Crystal, Symmetry, Theory, Magnetic moment per atom [μB/atom], experimental value
orthorhombic Au5 Ti1, Cmmm, DFT-r2SCAN, 0.17, -
tetragonal P1 S1 U1, P4/nmm, DFT (LDA), 0.64, "saturation moment per atom 0.3433 μB (single crystal, 20 K, vibrating-sample magnetometry)"